crystal & space group & case & theory & result & observed \\
\hline
Cd5Hg3Te8 & Pm & Pm order with 33% unlike pairs & mBJ & computed E_g (direct) 0.841 eV & - \\
rock-salt TiC & Fm-3m & - & DFT (PBEsol) & density of electronic states g(E) within roughly 0.2 eV on either side of the Fermi level 0.149 states/eV per atom; VRH shear modulus G 188.3 GPa; Hill Young's modulus E_H 457.2 GPa; c11 556.3 GPa; c12 121.7 GPa; c44 171.1 GPa & shear modulus 187 GPa (single-crystal shear modulus on the glide plane), Young's modulus 430 GPa (298 K), C11 500 GPa (cubic, single crystal, 298 K), C12 110 GPa (single crystal), C44 175 GPa \\
magnesium cadmium zinc telluride (MgCd3Zn2Te6) & P3m1 & - & SevenNet-l3i5+D3(BJ) (machine-learned potential) & formation energy per atom -0.4 eV per atom & - \\
Nb2CPb & P6_3/mmc & - & PET-OMat-S (machine-learned potential) & VRH shear modulus G 71.27 GPa; Hill Young's modulus E_H 181.0 GPa; c11 236.4 GPa; c12 73.70 GPa; c13 91.83 GPa; c33 192.9 GPa & - \\